Simulation summary

At the r²SCAN+D3(BJ) level, GeS2 (space group Ibam, #72) shows a minimum optical phonon frequency ω_min at the Γ point (imaginary modes negative) of 77.65 1/cm.

At the PBEsol level, an ultrathin sheet of TiSeTe shows a minimum optical phonon frequency ω_min at the Γ point (imaginary modes negative) of 72.07 1/cm.

According to LDA, Ga-I (-3.6% (001) biaxial strain) has a density of states within about 0.2 eV of the Fermi energy of 0.226 states/eV per atom.

At the PBEsol level, an ultrathin sheet of CaZnBr4 shows an EA of 3.92 eV.

According to PBE+D3(BJ), Re2S3Se (space group R3m) has a volume per atom of 17.5 Å3/atom.

At the r²SCAN level, Ga2AlAs2Sb (space group Imm2, #44) shows a hole effective mass (harmonic mean over directions) of 0.139 m0.

At the PBE level, NaInS2 (space group I-42d, #122) (remark: doubtful: it includes the strain energy of another functional's geometry) shows an enthalpy of formation of -0.92 eV/atom.

At the PBEsol level, TiVGe2 (space group Pmmm) shows a bulk modulus B of 144 GPa.

At the PBEsol0 level, Pb2SeTe (space group R-3m, #166) (-0.5% (0001) biaxial strain) shows a calculated lowest direct bandgap of 1.515 eV. Experimentally, unstrained PbSe0.5Te0.5 (alloy, Fm-3m) has a band gap of 0.3 eV (300 K, optical gap).

According to PBEsol, CaBaHfZrO6 (space group Pm, #6) has a volume per atom of 13.9 Å3/atom.

At the optB86b-vdW level, TiCoCuAl (space group Pmm2, #25) shows an enthalpy of formation of -0.22 eV/atom.

According to LDA, HfTi3O8 (space group C2/m, #12) has a calculated lowest direct bandgap of 1.937 eV.

According to MACE-MPA-0 (machine-learned potential), MnHfSi (space group P63/mmc) has a Voigt–Reuss–Hill shear modulus of 70.06 GPa, a modulus of elasticity (Hill average) of 177.9 GPa, a single-crystal elastic constant C11 of 258.1 GPa, a single-crystal elastic constant C12 of 104.3 GPa, a single-crystal elastic constant C13 of 78.32 GPa and a single-crystal elastic constant C33 of 161.5 GPa.

According to SevenNet-0 (machine-learned potential), CuInAl4S8 (space group R3m, #160) (-0.5% (11-20) biaxial strain) has a total energy per atom referenced to zero strain of 0.443 meV atom⁻¹ and an avg. in-plane stress (+ = tension) of -0.756 GPa.

According to HSE03, a sheet of GeSSe has an EA of 5.50 eV.

According to PBE+D3(BJ), trigonal Te (space group P3221, #154) (-3% axial strain in the [1-100] direction) has a total energy per atom referenced to zero strain of 3.028 meV atom⁻¹ and a uniaxial stress (+ tensile, − compressive) of -1.012 GPa.